Simulation summary

cubic arsenic(III) oxide; r2SCAN+D3(BJ); atomic volume: 16.2 Å³ per atom; vs experimental value: volume = 16.98 Å³/atom (diffraction)
Cl₃Li₆N (I4/m); PET-OMat-S (machine-learned potential); atomic volume: 15.8 Å³ per atom
Ba2ZrTiO6 (P4mm), +1% uniaxial strain along [100]; PET-MAD-S 1.6 (machine-learned potential); atomic volume: 14.0 Å³ per atom
B₃Fe₂Ni (Cmcm), (001) biaxial strain, ε = -4.5%; GGA-PBE; atomic volume: 7.6 Å³ per atom
cubic cobalt diselenide, under uniaxial strain of -1% in the [111] direction; PET-MAD-S 1.6 (machine-learned potential); atomic volume: 16.3 Å³ per atom; vs experimental value: unstrained CoSe2 (Pa-3): volume = 16.76 Å³/atom (diffraction)
ordered Si₀.₅Sn₀.₅ (P3m1); GFN1-xTB (tight binding); atomic volume: 27.0 Å³ per atom
B2 CdGd; GGA-PBEsol; atomic volume: 25.6 Å³ per atom
AgTa₃W₄ (Pm), under uniaxial strain of -0.5% in the [010] direction; EAM (force field); atomic volume: 16.9 Å³ per atom
titanium arsenide (Fm-3m); AM05; atomic volume: 16.8 Å³ per atom
CGa₂S (R3m); PET-MAD-S 1.6 (machine-learned potential); atomic volume: 16.0 Å³ per atom
Mo₂NbS₈Ta (P-6m2), external pressure of 1 GPa; PBE+D3(BJ); atomic volume: 17.7 Å³ per atom
orthorhombic zinc monoantimonide; r²SCAN; atomic volume: 24.4 Å³ per atom; vs experimental value: volume = 24.41 Å³/atom (diffraction)
CoNiSi4 (R-3m), +1.5% uniaxial strain along [11-20]; GFN1-xTB (tight binding); atomic volume: 14.2 Å³ per atom
CdCoTe2 (R3m); PET-OMat-S (machine-learned potential) (remark: not the ground state); atomic volume: 30.7 Å³ per atom
Li4SrSe2I2 (P4/mmm); PET-MAD-S 1.6 (machine-learned potential); atomic volume: 28.3 Å³ per atom
Ag₃Ni₃Sn₂ (Pm); PET-OMat-S (machine-learned potential); atomic volume: 16.2 Å³ per atom
layered perovskite O₄Sr₂V; GGA-PBEsol; atomic volume: 12.9 Å³ per atom; vs experimental value: volume = 13.22 Å³/atom (diffraction)
FeCo2Sn3 (Cmmm), +1% uniaxial strain along [100]; GGA-PBEsol; atomic volume: 16.7 Å³ per atom
NbO₈TaY₂ (C2), (010) biaxial strain, ε = +2.25%; GGA-PBE; atomic volume: 12.8 Å³ per atom
AlCu (Pm-3m), CsCl-type starting geometry; GGA-PBE; atomic volume: 13.5 Å³ per atom; vs experimental value: AlCu (C2/m): volume = 14.03 Å³/atom (diffraction)
RbGdHgSe3 (Cmcm); PBE+U; atomic volume: 31.7 Å³ per atom
Br₂CsFPb (P4/mmm), under uniaxial strain of -0.75% in the [110] direction; MACE-MPA-0+D3(BJ) (machine-learned potential); atomic volume: 35.5 Å³ per atom
AsGaInSb (R3m); PET-OMat-S (machine-learned potential); atomic volume: 29.8 Å³ per atom
NiZnSb (F-43m); GGA-PBEsol; atomic volume: 16.8 Å³ per atom